DFT-PBEsol predicts that TiVO3 (space group Pm-3m) (remark: not the ground state) has a magnetic moment of 0.34 μB per atom. vdW-DF3-opt1 gives γ-GaSe (under 1.5 GPa) a volume of 23.3 Å³ per atom. Experiment gives GaSe (P63/mmc) at ambient pressure a volume of 24.24 Å³/atom (diffraction). DFT (LDA) gives hexagonal Ag3 Sn1 (space group P6$_{3}$/mmc) (remark: doubtful: it includes the strain energy of another functional's geometry) a formation energy of 0.00 eV per atom. In the lab, Ag3 Sn1 (Pmmn) shows a formation enthalpy of -18.8 kJ/mol (extrapolated from measurements at 327 to 427 K, at 298 K, by electromotive force measurements). hybrid DFT (HSE06) predicts that Ir2Ni (space group P-3m1) has a density of states within about 0.2 eV of the Fermi level of 0.714 states/eV per atom and a mean Fermi velocity of 6.291 10⁵ m/s. DFT (r2SCAN) gives monoclinic B2 O1 Ti3 (space group C2/m) an elastic Debye temperature of 760.3 K. DFT (LDA) gives hexagonal Ca1 O3 Pd1 (space group P6$_{3}$/mmc) an electron effective mass of 0.87 electron masses. DFT (LDA) gives Mn2NiIn3 (space group P4/mmm) a density of states within about 0.2 eV of the Fermi level of 0.663 states/eV per atom, a spin polarisation near the Fermi level of -7.14 % and a largest spin moment on one atom of 2.740 μB. rSCAN gives CsCl-type ScAs (space group Pm-3m) a formation energy of -1.02 eV per atom. When ScAs (Fm-3m) is measured, the formation enthalpy is -268 kJ/mol, or -1.39 eV/atom (298 K, thermochemical tables). vdW-DF2 predicts that triclinic C$_{34}$H$_{44}$ (space group P$\bar{1}$) (under 1.5 GPa) has a calculated band gap of 1.46 eV. PET-OMat-S (machine-learned potential) predicts that orthorhombic Li2 Ni1 Sr1 (space group Cmcm) (remark: without LO-TO splitting) has a highest zone-center phonon of 375 cm⁻¹. evGW@r²SCAN gives tetragonal Al1 O6 Ta1 Ti1 (space group P4$_{2}$nm) a calculated band gap of 4.58 eV. DFT-PBEsol gives MnNi6Ga (space group P4/mmm) (-0.8% uniaxial strain along [001]) a volume of 10.8 Å³ per atom.